HSEsol gives neutral interstitial N in Sc$_{2}$GaAlN$_{4}$ in P3m1 (calculated in a cell of 32 atoms) (remark: doubtful) a calculated widest gap near the Fermi level of 1.334 eV. DFT (PBE) gives a Re-for-Mo substitution in WMoSe$_{4}$ in P-6m2 (sublattice concentration 1/4) a calculated widest gap near the Fermi level of 0.636 eV and a calculated gap between filled and empty levels of 0.000 eV. Measurements on Mo0.5W0.5Se2 (monolayer, P63/mmc) find an optical gap of 1.57 eV (monolayer, 300 K, photoluminescence). HSE06@PBE gives a F-for-O substitution in SiGeN$_{2}$O in P2$_{1}$ (16.7% F substitution) a calculated widest gap near the Fermi level of 2.195 eV, a calculated gap between filled and empty levels of 1.628 eV, a net spin moment of the cell of 1 μB and a largest spin moment on one atom of 0.220 μB. DFT (PBE) gives a neutral Si-site vacancy (site 2 of 2) in GeSi$_{5}$N$_{8}$ in I-4 (calculated in a cell of 28 atoms) a calculated widest gap near the Fermi level of 2.561 eV and a calculated gap between filled and empty levels of 0.000 eV. DFT (r2SCAN) gives B substituting for Si (site 2 of 7) in SnSi7Ge8 in P1 (1 in 14) a calculated widest gap near the Fermi level of 0.366 eV and a calculated gap between filled and empty levels of 0.000 eV. DFT (PBEsol) predicts that neutral Zn on the Mg site (site 1 of 3) in Mg$_{5}$ZnO$_{6}$ in C2/m (calculated in a cell of 24 atoms) has a calculated widest gap near the Fermi level of 3.128 eV and a calculated gap between filled and empty levels of 3.128 eV. HSE06+D3(BJ) predicts that a neutral As-site vacancy in B$_{2}$AsSb in R3m (calculated in a cell of 28 atoms) (remark: doubtful) has a calculated widest gap near the Fermi level of 0.413 eV. DFT-LDA predicts that an As-for-Se substitution (2-fold site) in antimony(III) selenide in Pnma (sublattice concentration 1/24) has a calculated widest gap near the Fermi level of 0.545 eV and a calculated gap between filled and empty levels of 0.000 eV. In the lab, undoped Sb2Se3 (orthorhombic, Pnma) shows a band gap of 1.2 eV (0 K, approximate). DFT (PBEsol) gives a neutral Zn-site vacancy (site 3 of 5) in CaZn$_{5}$O$_{6}$ in P3m1 (calculated in a cell of 36 atoms) (remark: doubtful: the moment doesn't fit the electron count, so bands are partly filled on this k-mesh) a calculated widest gap near the Fermi level of 1.007 eV and a calculated gap between filled and empty levels of 0.000 eV. DFT (PBE) predicts that 4H-zinc(II) sulfide has a calculated widest gap near the Fermi level of 2.040 eV and a calculated gap between filled and empty levels of 2.040 eV. Measurements on it find a band gap of 3.85 eV (4H). DFT (PBE) gives a neutral Ge-site vacancy in rutile germanium oxide in P4$_{2}$/mnm (calculated in a cell of 24 atoms) a calculated widest gap near the Fermi level of 1.460 eV and a calculated gap between filled and empty levels of 0.000 eV. As measured, undoped GeO2 (rutile, P42/mnm) has a band gap of 4.68 eV. DFT (PBEsol) predicts that neutral interstitial Y in YGaN$_{2}$ in P-4m2 (calculated in a cell of 32 atoms) has a calculated widest gap near the Fermi level of 0.740 eV and a calculated gap between filled and empty levels of 0.000 eV. HSE06@PBE gives a P-for-Se substitution in cadmium indium selenide in P-42m (sublattice concentration 1/16) a calculated widest gap near the Fermi level of 1.366 eV, a calculated gap between filled and empty levels of 1.366 eV, a net spin moment of the cell of 1 μB and a largest spin moment on one atom of 0.277 μB. In experiments on undoped CdIn2Se4 (α, P-42m), the band gap is 1.61 eV (83 K, indirect, photoconductivity). DFT (PBE) gives a neutral Ge-site vacancy (6-fold site) in Ge$_{3}$Si$_{3}$N$_{8}$ in R-3m (calculated in a cell of 28 atoms) a calculated widest gap near the Fermi level of 1.681 eV and a calculated gap between filled and empty levels of 0.000 eV. HSE06@PBE gives Sn3Ge3N8 in R-3m a calculated widest gap near the Fermi level of 2.013 eV and a calculated gap between filled and empty levels of 2.013 eV. HSEsol predicts that MgZnO$_{2}$ in Pmc2$_{1}$ has a calculated widest gap near the Fermi level of 3.744 eV and a calculated gap between filled and empty levels of 3.744 eV. Measurements on MgZnO2 (alloy, P63mc) find a band gap of 4.5 eV (film). rev-vdW-DF2 gives Al substituting for Zn in Cd2ZnS3 in P3m1 (1 in 4) a calculated widest gap near the Fermi level of 0.939 eV and a calculated gap between filled and empty levels of 0.000 eV. DFT (PBEsol) predicts that geikielite (magnesium metatitanate) in R-3 has a calculated widest gap near the Fermi level of 3.607 eV and a calculated gap between filled and empty levels of 3.607 eV. In the lab, it shows a band gap of 3.7 eV (geikielite). vdW-DF2 predicts that a Cd-for-Na substitution in rock-salt sodium fluoride (sublattice concentration 1/16) (remark: doubtful: a missing or small moment may come from starting with too little spin, or none) has a calculated widest gap near the Fermi level of 4.324 eV and a calculated gap between filled and empty levels of 0.000 eV. In the lab, undoped NaF (Fm-3m) shows a band gap of 11.5 eV (approximate). DFT-LDA gives Sb substituting for Zn in HgZnS2 in R3m (1 in 7) a calculated widest gap near the Fermi level of 0.534 eV and a calculated gap between filled and empty levels of 0.000 eV. PBE0 gives a neutral La-site vacancy in lanthanum yttriate in P2/m (calculated in a cell of 30 atoms) a calculated widest gap near the Fermi level of 3.274 eV, a calculated gap between filled and empty levels of 2.678 eV, a net spin moment of the cell of 1 μB and a largest spin moment on one atom of 0.427 μB. HSEsol predicts that neutral Ge on the Si site in Ge$_{3}$Si in P-4m2 (calculated in a cell of 32 atoms) has a calculated widest gap near the Fermi level of 0.709 eV and a calculated gap between filled and empty levels of 0.709 eV. HSE06@PBE gives neutral Al on the Ga site (next to 4 As) in Ga$_{5}$AlP$_{2}$As$_{4}$ in R3 (calculated in a cell of 24 atoms) a calculated widest gap near the Fermi level of 1.673 eV and a calculated gap between filled and empty levels of 1.673 eV. DFT (PBE) gives a neutral O-site vacancy (site 3 of 3) in Mg$_{4}$CdO$_{5}$ in R-3m (calculated in a cell of 40 atoms) a calculated widest gap near the Fermi level of 1.569 eV and a calculated gap between filled and empty levels of 1.569 eV.